First-principles data

| formula | space group | case | method | remark | result | lab value |
|---|---|---|---|---|---|---|
| tetragonal Th₃Ge₂(101) surface | #127 | 5.5 Å thick | DFT (PBEsol) | - | mean density of states in a window of roughly ±0.2 eV centred on E_F 1.255 states/eV per atom | - |
| orthorhombic TaVO₅ | #62 | neutral vacancy on the vanadium sublattice (v_{V}), cell size N_atoms = 28 | r2SCAN meta-GGA | doubtful: the cell, or its vacuum, may be too small for this result | average outward displacement of the defect's nearest neighbors 0.017 Å; maximum displacement of a host atom from its unrelaxed position 1.289 Å | - |
| BiSb₃Se₆ | - | neutral vacancy on the selenium sublattice (VSe) (site 4 of 6) in a sheet, cell size N_atoms = 20 | DFT (PBEsol) | - | WF 4.74 eV | - |
| rhombohedral SbGaSe₂Te | #160 | free-standing 2D crystal, 3-layer | r2SCAN meta-GGA | - | density of states at the Fermi level 0.121 states/eV per atom | - |
| 2H-stannic sulfide | #164 | free-standing 2D crystal, 4-layer | PBE+D2 | - | ionization potential (IP) 6.62 eV | SnS2 (P-3m1): ionisation energy = 6.54 eV |
| villiaumite (sodium fluoride) | - | - | DFT (PBE) | - | static dielectric constant ε_0 5.6 | static permittivity = 5.07 (rock salt) |
| HfTiS4 | Pc | - | DFT (PBE) | - | mean atomic volume 19.3 Å^3/atom | - |
| monoclinic Ge₂Sb₄Se₃Te₅ | #8 | - | rev-vdW-DF2 | - | mean atomic volume 29.2 Å^3/atom | - |
| cubic gold | #225 | - | DFT (PBEsol) | - | mean atomic volume 17.3 Å^3/atom | volume = 16.96 Å³/atom (diffraction) |
| rhombohedral CdInAlO₄ | #160 | - | PW91 | - | m_e* 0.21 m₀ | - |
| HfO2 | - | (100) film, about 7 Å thick | PW91 | - | computed minimum vertical band gap 3.804 eV | - |
| monoclinic Sc₅InN₆(100) surface | #12 | 14.3 Å thick | optB88-vdW | - | ionization potential (IP) 3.75 eV | - |
| Janus SnSSe | - | free-standing 2D crystal, 4-layer | HSE06 hybrid DFT | doubtful: the run may have ended in a false, metastable or unconverged electronic or spin state | computed minimum vertical band gap 1.642 eV | - |
| monoclinic BiSbSTe₂(010) surface | #12 | 6.3 Å thick | DFT-LDA | doubtful: it includes the strain energy of another functional's geometry | surface energy γ 0.47 J m-2 | - |
| monoclinic carborundum | #6 | - | PET-OMat-S (machine-learned potential) | - | heat of formation 0.41 eV atom⁻¹ | SiC (phase not stated): formation enthalpy = -15 kcal/mol, or -0.325 eV/atom (298 K) |
| B1 indium mononitride(001) surface | - | 4.6 Å thick | DFT (PBEsol) | - | surface energy γ 0.91 J m-2 | - |
| In2BAs3 | P3m1 | (11-20) surface, 8.0 Å film | PBEsol+D3 | - | conduction band minimum below the vacuum level 4.08 eV | - |
| rhombohedral Mg₄TeSe₃ | #160 | - | PET-OMAD-S (machine-learned potential) | - | mean atomic volume 27.8 Å^3/atom | - |
| Ge3Si | R3m | (11-20) surface, 7.9 Å film, hydrogen-capped | MS2 | - | computed minimum vertical band gap 1.506 eV | - |
| rhombohedral Ge₂Si₃C₃Sn₂ | #160 | - | PBE+rVV10L | - | mean density of states in a window of roughly ±0.4 eV centred on E_F 0.095 states/eV per atom | - |
| trigonal ZrTa₂C₃ | #164 | neutral vacancy on the tantalum sublattice (VTa), relative to the pure elements, supercell of 24 atoms | r2SCAN meta-GGA | doubtful: it includes the strain energy of another functional's geometry | ΔE_f 5.47 eV | - |
| rhombohedral Ag₆BiSbSe₆ | #146 | - | LAK | - | directionally averaged hole effective mass (harmonic mean) 0.511 m₀ | - |
| trigonal Ga₃AlN₃As | #156 | carbon substitutional on nitrogen (CN) (site 1 of 6), x_C = 16.7% | r2SCAN meta-GGA | - | mean density of states in a window of roughly ±0.4 eV centred on E_F 0.103 states/eV per atom | - |
| tetragonal TaPO₅(100) surface | #129 | 9.7 Å thick | vdW-DF-cx | doubtful: it includes the strain energy of another functional's geometry | surface energy γ 1.59 J m-2 | - |
| hexagonal ScHf₅ | #189 | zirconium substitutional on scandium (ZrSc), site fraction 1/6 | DFT (PBEsol) | - | unit cell dimension a 5.487 Å; unit-cell edge length c 4.981 Å; mean distance between the dopant and its 12 nearest neighbours 3.138 Å; change in cell volume per atom 0.011 % | - |
| hexagonal pentatitanium trisilicide | - | gallium substitutional on silicon (GaSi), site fraction 1/12 | DFT (PBEsol) | - | energy of substitution 0.95 eV | - |
| tetragonal TaPtAl₂ | #139 | - | PET-OMat-S (machine-learned potential) | - | mean atomic volume 15.9 Å^3/atom | - |
| rhombohedral Sn₂GeSi | #160 | neutral antisite tin on the germanium sublattice (SnGe), cell size N_atoms = 28 | DFT (PBEsol) | - | average outward displacement of the defect's nearest neighbors 0.130 Å; maximum displacement of a host atom from its unrelaxed position 0.131 Å | - |
| rhombohedral PtCu₄(101̄1) surface | #166 | 6.7 Å thick | DFT-LDA | - | WF 5.15 eV | - |
| SbVC2 | R3m | - | PBE+D3(BJ) | - | unit cell dimension a 3.274 Å; unit-cell edge length c 20.64 Å; crystal density 5.114 g/cm^3; average nearest-neighbor distance ⟨d_NN⟩ 1.999 Å; mean spacing of neighbouring layers 6.882 Å | - |
| tetragonal YPtGa₃(100) surface | #119 | 4.1 Å thick | MACE-MPA-0 (machine-learned potential) | - | surface energy γ 0.99 J m-2 | - |
| PdBr2 | C2/c | - | HSE06@PBE | - | computed max. energy gap near E_F 1.728 eV; computed HOMO-LUMO gap 1.728 eV | - |